Simulation summary

Li₂H₂SeS (space group Pma2) by r2SCAN+rVV10 → mean atomic volume 16.6 Å³ per atom
Rb2CdSi4S10 (space group I-4) by r2SCAN+rVV10 → mean atomic volume 27.9 Å³ per atom
Ca₃CuOsO₆ (space group R-3c) by DFT (r2SCAN) → mean atomic volume 12.3 Å³ per atom
rock-salt InAs (space group Fm-3m) by DFT-PBE → mean atomic volume 23.8 Å³ per atom; vs observed: InAs (F-43m): volume = 27.79 Å³/atom (diffraction)
ZrVCrIn (space group F-43m) by r2SCAN+rVV10 → mean atomic volume 18.0 Å³ per atom
NaCl-type scandium monosulphide, NM calculation by DFT-PBE → mean atomic volume 17.8 Å³ per atom; vs observed: ScS (Fm-3m): volume = 17.23 Å³/atom (diffraction)
Er₂HgSb₂ (space group P4/nmm), NM calculation by DFT (r2SCAN) → mean atomic volume 28.0 Å³ per atom
GdOsC₂ (space group Amm2) by r2SCAN+rVV10 → mean atomic volume 13.9 Å³ per atom
Ba₄CaPtIn₂ (space group Fmmm), NM calculation by DFT (r2SCAN) → mean atomic volume 40.1 Å³ per atom
LiZn2AlS4 (space group Pmn21) by DFT-PBE → mean atomic volume 20.1 Å³ per atom
MnFeB (space group P4/mbm), no spin by DFT (r2SCAN) → mean atomic volume 8.4 Å³ per atom
Co3O2(BO3) (space group Pbam) by r2SCAN+U → mean atomic volume 9.2 Å³ per atom; vs observed: volume = 9.17 Å³/atom (diffraction)
NaFe₂CrS₄ (space group P3m1) by DFT (r2SCAN) → mean atomic volume 18.4 Å³ per atom
Y₃AlO₆ (space group R-3) by r2SCANh → mean atomic volume 13.0 Å³ per atom
NaCN (sodium cyanide) (space group R3m) by DFT (r2SCAN) → mean atomic volume 15.7 Å³ per atom
Be2Al2O5 (space group C2/m) by DFT-PBE → mean atomic volume 8.1 Å³ per atom
LaGa₂Si₂ (space group R-3m) by DFT (r2SCAN) → mean atomic volume 22.2 Å³ per atom
Th6Au3Sn (space group P63mc) by DFT (r2SCAN) → mean atomic volume 28.5 Å³ per atom
KBO2 (space group Cmc21) by hybrid DFT (HSE06) → mean atomic volume 14.7 Å³ per atom; vs observed: KBO2 (R-3c): volume = 14.37 Å³/atom (diffraction)
KCuBr2 (space group Pa-3), no spin by DFT (r2SCAN) → mean atomic volume 33.1 Å³ per atom
TiOS (space group Pmmn) by DFT-PBE → mean atomic volume 17.8 Å³ per atom
alpha-platinic oxide (space group P6₃mc) by optB86b-vdW → mean atomic volume 12.0 Å³ per atom
CaO₄H₄(O₂) (space group P-1) by DFT (r2SCAN) → mean atomic volume 9.2 Å³ per atom
CaGe₃Se₄ (space group Pm) by DFT (r2SCAN) → mean atomic volume 24.8 Å³ per atom